First-principles data

zincblende beryllium selenide (F-43m, #216) was studied in evGW0@r2SCAN, where its computed band gap equals 3.9 eV. In experiments on it, the band gap is 4.3 eV (adamantine, 300 K).
Within r2SCAN, Mg2SrCs2S4 (C2/m, #12) (+1.6% biaxial strain in the (001) plane) is found to have a computed band gap of 3.2 eV.
Within HSE06, LaAlTe2 (Pm) (-3.6% uniaxial strain along [001]) is found to have a computed band gap of 0.7 eV.
IrCo5Sc2B4 (Cmmm, #65) was studied in PBEsol, where its computed band gap equals 0.0 eV.
Within PBEsol, Ca6S5Se (C2/m, #12) (at 8 GPa) is found to have a computed band gap of 1.8 eV.
Sc4AsSe3 (Cmmm, #65) (+3% biaxial strain in the (001) plane) was studied in HSE06, where its computed band gap equals 0.0 eV.
Within HISS, pentacopper silicide (P-62m, #189) (-1% uniaxial strain along [11-20]) is found to have a computed band gap of 0.0 eV.
Within HISS, Ti3Ga (Pm-3m) is found to have a computed band gap of 0.0 eV.
ZnRhLaGe2 (I-4m2, #119) was studied in r2SCAN, where its computed band gap equals 0.0 eV.
Within HSE06+D3, VS2IBr (P-1, #2) (on the lattice of NbS2IBr) is found to have a computed band gap of 2.1 eV.
Within r2SCAN, Bi3PS2 (Immm, #71) is found to have a computed band gap of 0.0 eV.
AgF (P63/mmc) (+2.4% biaxial strain in the (0001) plane) was studied in PBEsol, where its computed band gap equals 0.0 eV. Experimentally, unstrained AgF (Fm-3m) has a band gap of 2.8 eV (4.8 K).
Within PBEsol+D3+SOC, LiCsI2 (P4/nmm, #129) (-1.5% uniaxial strain along [001]) is found to have a computed band gap of 3.4 eV.
AlGa2InAs4 (Amm2, #38) (-3% uniaxial strain along [100]) was studied in HSE06, where its computed band gap equals 1.0 eV.
Be3HgS2Se2 (Cmm2, #35) was studied in PBEsol, where its computed band gap equals 1.7 eV.
palladium diselenide (P2_1/c, #14) (at 2 GPa) was studied in HSE06, where its computed band gap equals 0.0 eV. In the lab, PdSe2 (orthorhombic, Pbca) shows a band gap of 0.4 eV (polycrystal, thermal gap, p-type).